Compound & Space group & Case & Theory & Remark & Result & experimental value \\
\hline
monoclinic S$_{2}$Se$_{3}$TeZn$_{6}$ & Cm, monoclinic & uniaxial strain ∥ [010]: -3.6%, transverse dimensions constant & PBE+D3(BJ) & - & calculated min. direct gap 1.110 eV & - \\
rhombohedral ordered Ge$_{0.5}$Si$_{2.5}$N$_{4}$ & R-3m, rhombohedral & - & GFN1-xTB (tight binding) & - & compression modulus 232 GPa & - \\
orthorhombic lead zirconium tin oxide Pb$_{3}$ZrSn$_{2}$O$_{9}$ & Pmm2, orthorhombic & under biaxial strain of +0.5% in the (001) plane & PBEsol & doubtful & hole effective mass m$_{h}$* harmonically averaged over directions 0.779 m_e & - \\
tetragonal lead hafnium oxide PbHfO$_{3}$ & I4/m, tetragonal & - & MACE-MPA-0 (machine-learned potential) & - & mean atomic volume 17.7 Å³/atom & PbHfO3 (Pbam): volume 13.97 Å³/atom (diffraction) \\
rhombohedral ordered Ga$_{0.8}$Al$_{0.2}$P$_{0.4}$As$_{0.6}$ & R3m, rhombohedral & - & LDA & - & calculated min. direct gap 0.900 eV & - \\
cubic cobalt osmium oxide Co$_{2}$Os$_{2}$O$_{7}$ & Fd-3m, cubic & - & PBE+U & - & lattice constant a 9.997 Å & - \\
orthorhombic indium gallium antimonide In$_{2}$GaSb$_{3}$ & Imm2, orthorhombic & in the In$_{2}$AlSb$_{3}$ lattice & PBEsol & - & compression modulus 44 GPa & - \\
orthorhombic Mo$_{3}$S$_{4}$Se$_{4}$Ti & Pmm2, orthorhombic & under biaxial strain of +1% in the (010) plane & LDA & doubtful: the average over energy may be far from the value at the Fermi level itself, and can even change the other way & DOS within ~0.4 eV of E$_{F}$ 0.342 states/eV per atom & - \\
tetragonal indium gallium phosphide InGa$_{2}$P$_{3}$ & I-4m2, tetragonal & [100]–[001] shear strain: +4.5% & PBE & - & calculated min. direct gap 1.137 eV & - \\
trigonal AsB$_{2}$InN$_{2}$ & P3m1, trigonal & - & r²SCAN+rVV10 & - & DOS within ~0.2 eV of E$_{F}$ 0.122 states/eV per atom & - \\
tetragonal barium silver oxide BaAg$_{2}$O$_{2}$ & I4$_{1}$/amd, tetragonal & - & MACE-MPA-0 (machine-learned potential) & without LO-TO splitting & highest phonon wavenumber at q = 0 (without LO–TO splitting) 493 cm⁻¹ & - \\
monoclinic GeSi$_{5}$ & C2/m, monoclinic & -1% [001] uniaxial strain & PBEsol & - & lattice constant a 6.689 Å; b lattice parameter 11.59 Å; lattice parameter c 6.311 Å; density 2.893 g/cm^3; mean nearest-neighbour distance 2.354 Å; shortest Ge–neighbor distance in the first coordination shell 2.390 Å & - \\
cubic osmium germanide OsGe & P2$_{1}$3, cubic & - & PBE & - & calculated VBM–CBM gap 0.33 eV & - \\
tetragonal intermetallic NbAu & P4/nmm, tetragonal & - & r2SCAN & - & mean nearest-neighbour distance 2.842 Å; lattice constant a 3.400 Å; lattice parameter c 12.29 Å; avg. 1NN shell distance (Au site) 2.964 Å & - \\
orthorhombic CN$_{2}$Ta$_{3}$ & Imm2, orthorhombic & under biaxial strain of +3% in the (001) plane & PBEsol & - & DOS within ~0.4 eV of E$_{F}$ 0.233 states/eV per atom; E$_{strained}$ − E$_{unstrained}$ 37.77 meV/atom; mean in-plane stress σ$_{∥}$ (positive = tensile) 16.74 GPa & - \\
tetragonal aluminum niobium oxide AlNbO$_{4}$ & P-4m2, tetragonal & - & PET-OMat-S (machine-learned potential) & - & mean atomic volume 10.3 Å³/atom & - \\